Calculated properties

The point defect Ag_Ni (5-fold site) in strontium copper nickel antimonide Sr2CuNi3Sb4 (C222) (site fraction 1/9) was studied in GGA-PBEsol, where its substitution energy equals 0.6 eV.

the strontium nickel germanide SrNiGe2 (Cmcm) was studied in SevenNet-l3i5 (machine-learned potential), where its heat of formation equals -0.5 eV per atom.

Within BEEF-vdW, a neutral Cu-on-Pd antisite (site 1 of 3) in Pd3CuO6 (R3) (40-atom cell) is found to have a density of states N(E) averaged over approximately E_F ± 0.4 eV of 0.566 states/eV per atom.

Within MACE-MPA-0 (machine-learned potential), the copper silver oxide Cu3Ag3O2 (P1) is found to have a K_0 of 102 GPa.

Sr2Ga2TaNbO10 (P-1) was studied in r2SCAN meta-GGA, where its atomic volume equals 14 Å³/atom.

Measurements on undoped SnSe (orthorhombic GeS type, Pnma) find a band gap of 0.9 eV. Within DFT-LDA, Ag substituting for Sn in α-SnSe (Pnma) (1 in 16) is found to have a calculated largest gap near E_F of 0.531 eV and a calculated HOMO-LUMO gap of 0.000 eV.

intermetallic ZrNb4Mn5 (P4/mmm) was studied in GGA-PBEsol, where its density of states N(E) averaged over approximately E_F ± 0.2 eV equals 0.598 states/eV per atom.

Within r2SCAN meta-GGA, the neutral point defect V_Zn in LaZnPS (R-3m) (supercell of 32 atoms) is found to have an average nearest-neighbor outward relaxation at the defect site of 0.157 Å and a maximum host-atom displacement Δr_max of 0.381 Å.